First-principles data

Q: What does PET-OMAD-S (machine-learned potential) give for AsCa2Li2Sb in P4mm?
A: The enthalpy of formation is -0.70 eV per atom.

Q: What does DFT-PBE give for CCoNi2Ta3 in Fd-3m?
A: The largest single-site spin moment (m_max) is 0.000 μ_B.

Q: What does PBEsol+U give for O3PrV in Pm-3m (remark: doubtful: the cell isn't fully relaxed)?
A: The near-Fermi-level density of states (DOS, window half-width ≈ 0.2 eV) is 1.528 states/eV per atom, the spin polarization near the Fermi level is 75.39 % and the largest single-site spin moment (m_max) is 2.144 μ_B.
Experiment gives O3PrV (P21/c) an ordered moment of 1.62 μB (single crystal, for Pr, 10 K, single-crystal neutron diffraction).

Task: estimate the DFT-HSE06 result for AgO3Ta in Cmcm.
Answer: calculated lowest direct band-gap energy E_dir 3.454 eV

Task: estimate the DFT-PBEsol result for GeRu in P63/mmc.
Answer: enthalpy of formation 0.27 eV per atom

Q: What does DFT-PBE give for GeHfIn2O7 in Cm?
A: The enthalpy of formation is -2.07 eV per atom.

Task: estimate the MACE-MPA-0 (machine-learned potential) result for orthorhombic GeMgN2 in Pna21.
Answer: volume per atom 12.2 Å³ per atom

Q: What does DFT-PBE give for a sheet of MnBi2Te4 (+6% biaxial strain in its plane)?
A: The largest single-site spin moment (m_max) is 4.123 μ_B.

Task: estimate the GLLB-SC result for BiO2TeY in I4mm (uniaxial [100] strain of +2.4%).
Answer: calculated E_g 1.67 eV

Q: What does DFT-PBE give for Ag3Cu3Sn2 in Pm (+2% biaxial strain in the (001) plane)?
A: The near-Fermi-level density of states (DOS, window half-width ≈ 0.2 eV) is 0.270 states/eV per atom, the E(ε) − E(0) is 2.317 meV per atom and the average in-plane stress (tensile positive) is 0.912 GPa.

Task: estimate the PET-MAD-S 1.6 (machine-learned potential) result for ordered Ta0.2Nb0.8N in Amm2 (biaxially strained by +0.8% in the (001) plane).
Answer: E(ε) − E(0) 2.676 meV per atom and average in-plane stress (tensile positive) 4.925 GPa

Q: What does DFT-PBE give for Nb2O10TaV in Pm?
A: The calculated lowest direct band-gap energy E_dir is 2.019 eV.

Q: What does DFT-r2SCAN give for GeO4Zr in P-4m2?
A: The lowest q = 0 optical phonon frequency ν_opt (minus sign if imaginary) is -59.01 cm^-1.

Task: estimate the DFT (LDA) result for ScTaAs2I2 in Pm (at 1 GPa).
Answer: volume per atom 25.2 Å³ per atom

Q: What does DFT-PBEsol give for SbY in P63/mmc?
A: The incompressibility is 64 GPa.
In experiments on SbY (Fm-3m), the bulk modulus is 58 GPa.

Task: estimate the DFT-PBEsol result for ClCsO3 in Pnma.
Answer: volume per atom 22.1 Å³ per atom
Experiment gives ClCsO3 (R3m) a volume of 19.67 Å³/atom (298 K, diffraction).

Task: estimate the DFT-r2SCAN result for ScAl3N4 in Pm.
Answer: volumetric mass density 3.333 g cm⁻³, average nearest-neighbour interatomic distance 1.902 Å, lattice constant a 5.045 Å, b-axis lattice constant 3.202 Å, unit cell dimension c 5.611 Å and cell angle beta (conventional cell) 90.34 degrees

Q: What does DFT-PBE give for MoSi6W2 in C2/m (+2.4% uniaxial deformation along [001], cell otherwise fixed)?
A: The calculated E_g is 0.00 eV.

Task: estimate the SevenNet-0 (machine-learned potential) result for CoCs2F6Li in R-3m (biaxially strained by +2% in the (0001) plane).
Answer: volume per atom 16.7 Å³ per atom

Task: estimate the SevenNet-l3i5+D3(BJ) (machine-learned potential) result for C2SiTi in P63mc.
Answer: lowest q = 0 optical phonon frequency ν_opt (minus sign if imaginary) 71.01 cm^-1

Task: estimate the DFT-PBEsol result for orthorhombic CuSe (biaxially strained by -1.6% in the (001) plane) (remark: doubtful).
Answer: lattice strain Δd/d_0 of the (001) planes 0.828 %

Q: What does PET-MAD-S 1.6 (machine-learned potential) give for a sheet of ZrSnS4 (+2.4% uniaxial strain in its plane, at right angles to a shortest lattice vector)?
A: The E(ε) − E(0) is 4.358 meV per atom and the 2D uniaxial stress σ (positive in tension) is 1.430 N/m.

Task: estimate the SevenNet-l3i5+D3(BJ) (machine-learned potential) result for InGaS3 in R3c (remark: without LO-TO splitting).
Answer: highest-frequency Γ mode without LO–TO splitting 342 cm^-1

Task: estimate the DFT-r2SCAN result for WMo5 in C2/m (+2% biaxial strain in the (100) plane).
Answer: near-Fermi-level density of states (DOS, window half-width ≈ 0.2 eV) 0.527 states/eV per atom, E(ε) − E(0) 16.91 meV per atom and average in-plane stress (tensile positive) 8.673 GPa